DFT results

Li2CaAg2P2 (R-3m), -1.6% biaxial strain in the (10-10) plane
functional: r2SCAN
lattice constant c: 22.37 Å
density: 4.610 g/cm³
mean distance to the nearest neighbour: 2.585 Å
shortest distance from Li to its first shell of neighbours: 2.514 Å
longest distance from Li to its first shell of neighbours: 3.346 Å
strain normal to the (10-10) plane: 1.052 %

Fe₅Co₂Pt₂Ni (P4mm), +1.2% biaxial strain in the (100) plane
functional: PBEsol
lattice constant c: 16.79 Å
density: 11.60 g/cm³
mean distance to the nearest neighbour: 2.507 Å
shortest distance from Ni to its first shell of neighbours: 2.476 Å
longest distance from Ni to its first shell of neighbours: 2.715 Å
strain normal to the (100) plane: -0.981 %

4Hb-TaS2 (P63/mmc), +1.5% uniaxial strain along [1-100]
functional: r²SCAN+D3(BJ)
lattice constant c: 23.75 Å
density: 7.009 g/cm³
mean distance to the nearest neighbour: 2.466 Å
shortest distance from S to its first shell of neighbours: 2.461 Å
longest distance from S to its first shell of neighbours: 2.485 Å
mean transverse strain: -0.312 %
measured: unstrained TaS2 (4Hb, P63/mmc): a = 3.332, c = 23.62 Å; unstrained TaS2 (hexagonal): density = 6.86 g/cm³ (298 K)

SmScSi (I4/mmm), +1.2% biaxial strain in the (100) plane
functional: PBEsol
lattice constant c: 15.86 Å
density: 5.187 g/cm³
mean distance to the nearest neighbour: 2.943 Å
shortest distance from Sm to its first shell of neighbours: 3.136 Å
longest distance from Sm to its first shell of neighbours: 3.789 Å
strain normal to the (100) plane: -0.918 %
measured: unstrained SmScSi (I4/mmm): a = 4.255, c = 15.56 Å (diffraction)

Sc₂FeVO₆ (R3), -2.4% biaxial strain in the (0001) plane
functional: r2SCAN
remark: doubtful
lattice constant c: 14.28 Å
density: 4.586 g/cm³
shortest distance from O to its first shell of neighbours: 1.941 Å
longest distance from O to its first shell of neighbours: 2.177 Å
strain normal to the (0001) plane: 2.371 %

Li₃SbS₃ (lithium thioantimonite) (R-3), +2% biaxial strain in the (0001) plane
functional: r2SCAN
remark: doubtful
lattice constant c: 19.67 Å
mean distance to the nearest neighbour: 2.489 Å
shortest distance from S to its first shell of neighbours: 2.486 Å
longest distance from S to its first shell of neighbours: 2.529 Å
strain normal to the (0001) plane: -2.000 %

C38-type manganese aluminum germanide, +0.5% uniaxial strain along [100]
functional: PBEsol
lattice constant c: 5.824 Å
density: 5.940 g/cm³
mean distance to the nearest neighbour: 2.503 Å
shortest distance from Ge to its first shell of neighbours: 2.495 Å
longest distance from Ge to its first shell of neighbours: 2.726 Å
mean transverse strain: -0.177 %
measured: unstrained MnAlGe (tetragonal, P4/nmm): a = 3.91, c = 5.943 Å (X-ray diffraction), density = 5.65 g/cm³

TiAl3-type TaPd₃, +0.8% uniaxial strain along [100]
functional: r2SCAN
lattice constant c: 7.999 Å
density: 13.59 g/cm³
mean distance to the nearest neighbour: 2.764 Å
shortest distance from Ta to its first shell of neighbours: 2.764 Å
longest distance from Ta to its first shell of neighbours: 2.808 Å
mean transverse strain: -0.306 %
measured: unstrained TaPd3 (D022, I4/mmm): a = 3.88, c = 7.978 Å

KInF₃ (R3)
functional: HSE06
remark: doubtful: two programs disagree under PBEsol
lattice constant c: 16.95 Å

Sc₅Ag₄Al (P4/mmm), -0.75% biaxial strain in the (100) plane
functional: r2SCAN
lattice constant c: 16.95 Å
density: 5.745 g/cm³
mean distance to the nearest neighbour: 2.936 Å
shortest distance from Al to its first shell of neighbours: 2.949 Å
longest distance from Al to its first shell of neighbours: 2.949 Å
strain normal to the (100) plane: 1.031 %

ordered Fe₃Sn₀.₅Si₀.₅ (P4/mmm), spins ferromagnetic
functional: PBEsol
remark: doubtful
lattice constant c: 6.003 Å

Cu₂Al₅ (I4/mmm), -1.5% biaxial strain in the (100) plane
functional: r2SCAN
lattice constant c: 25.64 Å
density: 4.351 g/cm³
mean distance to the nearest neighbour: 2.622 Å
shortest distance from Cu to its first shell of neighbours: 2.526 Å
longest distance from Cu to its first shell of neighbours: 2.842 Å
strain normal to the (100) plane: 1.990 %

ZrAl3-type MnPd₃, -2% biaxial strain in the (100) plane
functional: r2SCAN
lattice constant c: 15.29 Å
density: 10.52 g/cm³
mean distance to the nearest neighbour: 2.705 Å
shortest distance from Mn to its first shell of neighbours: 2.695 Å
longest distance from Mn to its first shell of neighbours: 2.801 Å
strain normal to the (100) plane: 2.749 %
measured: unstrained MnPd3 (I4/mmm): a = 3.913, c = 15.496 Å (diffraction)

NbVI₆ (P-31m), -1.5% uniaxial strain along [11-20]
functional: r²SCAN+D3(BJ)
lattice constant c: 6.529 Å
density: 5.261 g/cm³
mean distance to the nearest neighbour: 2.798 Å
shortest distance from Nb to its first shell of neighbours: 2.790 Å
longest distance from Nb to its first shell of neighbours: 2.801 Å
mean transverse strain: 0.295 %

ScPb₂TaO₆ (P4/mbm), -3% uniaxial strain along [100]
functional: HSE06
lattice constant c: 8.293 Å
density: 9.265 g/cm³
mean distance to the nearest neighbour: 2.090 Å
shortest distance from O to its first shell of neighbours: 1.985 Å
longest distance from O to its first shell of neighbours: 2.162 Å
mean transverse strain: 0.896 %

ilmenite-type magnesium metasilicate, -4.5% uniaxial strain along [1-100]
functional: HSE06
lattice constant c: 13.66 Å
density: 3.909 g/cm³
mean distance to the nearest neighbour: 1.789 Å
shortest distance from Mg to its first shell of neighbours: 1.960 Å
longest distance from Mg to its first shell of neighbours: 2.205 Å
mean transverse strain: 1.158 %
measured: unstrained MgSiO3 (ilmenite, R-3): a = 4.72, c = 13.52 Å, density = 3.8 g/cm³ (298 K)